GaS₂ (gallium sulfide) (P1̄) was studied in DD-r²SCANH with spin-orbit coupling, where its bandgap difference (lowest direct − fundamental, DD-r2SCANH) equals 0.03 eV. ordered CdSe₀.₂S₀.₈ (I4̄) was studied in DFT-r2SCAN, where its formation energy equals -0.8 eV per atom. Within DFT-r2SCAN, fluorite HfO₂ (remark: without LO-TO splitting) is found to have a highest phonon wavenumber at q = 0 (without LO–TO splitting) of 593 cm^-1. As measured, HfO2 (P21/c) has a highest zone-centre phonon of 773 cm⁻¹ (Raman scattering). Within r²SCAN+rVV10, B1 SnC is found to have a mass per unit volume of 8.15 g/cc, a signed distance to the hull of all other phases (positive above) of 1206 meV/atom, an E_coh per atom of 4.38 eV per atom and a N(EF) of 0.44 per eV per atom. Within DFT-r2SCAN, Hf₃N₄ (hafnium nitride) (Pnma) is found to have a formation energy of -1.8 eV per atom. Sb₄O₅Cl₂ (P2₁/c) was studied in DFT-r2SCAN, where its electronic contribution to the dielectric constant from r2SCAN equals 4.76. Within r²SCAN+rVV10, SmCo₂B₂ (samarium cobalt boride) (I4/mmm) is found to have a width of the photon-energy range with indefinite permittivity of 0.00 eV, a C* of 9, a color coordinate L* of 76, a red–green coordinate a* of -1, a b* value of 9 and a minimum principal-axis plasma energy ħω_p,min of 3.81 eV. Within r²SCAN+rVV10, Cu3Au-type Zr₃In is found to have a volume per atom of 22 Å^3/atom. When it is measured, the volume is 22.18 Å³/atom (diffraction).